compound & space group & system & functional & remark & calculated band gap [eV] & measured \\
\hline
Fe$_{6}$Al$_{3}$VSi$_{2}$ & #65 & +0.8% [001] uniaxial strain & GGA-PBEsol & - & 0.00 & - \\
GaBNAs & #187 & +1% isotropic strain within the (0001) plane & r2SCAN+D3(BJ) & - & 0.31 & - \\
K2SrSnS4 & I-42m & - & PBEsol+D3 & - & 2.24 & - \\
CsAcTe$_{2}$ & #194 & - & DD-PBE0 & - & 3.03 & - \\
AlGa2AsO7 & Cm & - & M06-SX & - & 5.65 & - \\
ordered In$_{0.375}$Ga$_{0.625}$As & #160 & with the lattice vectors of In$_{3}$Ga$_{5}$P$_{8}$ & PBE0-1/3+SOC & - & 2.24 & - \\
Rh2Al2Sn & P-3m1 & on the lattice of Rh2In2Sn & HSE & - & 0.00 & - \\
ZnHg2SeTe2 & P3m1 & - & PBE0 & - & 0.77 & - \\
HfTiSe$_{2}$Te$_{2}$ & #156 & -1% isotropic strain within the (0001) plane & rVV10 & - & 0.00 & - \\
LaScSe$_{2}$ & #166 & with the lattice vectors of YScSe$_{2}$ & HISS & - & 0.00 & - \\
MoVIr2 & P4/mmm & - & TM & - & 0.00 & - \\
TiTa$_{2}$Ru & #71 & - & r2SCAN+rVV10 & - & 0.00 & - \\
AgCuIn$_{2}$Se$_{4}$ & #82 & - & r²SCAN & doubtful: the gap is so narrow that the bands may be crossed or inverted & 0.11 & AgCuIn2Se4 (alloy, I-42d): band gap 1.14 eV (film, optical absorption) \\
NbTaSnSe$_{6}$ & #156 & - & rVV10 & - & 0.00 & - \\
LiAgGeO3 & P212121 & - & DSH & - & 4.01 & - \\
TiMoS2Te2 & P3m1 & +4.5% shear strain between [11-20] and [0001] & LDA & - & 0.00 & - \\
SrMgO2 & I41/amd & - & GW (G₀W₀@HSE06) & - & 5.77 & - \\
SrAg$_{2}$GaSn & #107 & - & AM05 & - & 0.00 & - \\
GaAl$_{2}$N$_{3}$ & #139 & -2.4% isotropic strain within the (001) plane & LDA & - & 2.43 & GaAl2N3 (alloy, P63mc): band gap 4.87 eV (film, optical transmittance and reflectance) \\
In$_{3}$GaSe$_{2}$S$_{2}$ & #160 & +2% biaxial strain in (0001), no Poisson relaxation & PBEsol+D3 & - & 0.23 & - \\
CuAgIn$_{2}$Se$_{2}$Te$_{2}$ & #1 & +2.25% shear deformation between [010] and [100] & BEEF-vdW & doubtful: the gap is so narrow that the bands may be crossed or inverted & 0.02 & - \\
In$_{2}$AsPSe$_{6}$Te$_{2}$ & #1 & - & HSE & - & 1.33 & - \\
Hf$_{3}$CN$_{2}$ & #71 & - & BEEF-vdW & - & 0.00 & - \\
CaMg$_{2}$WO$_{6}$ & #146 & - & HSE & - & 4.96 & - \\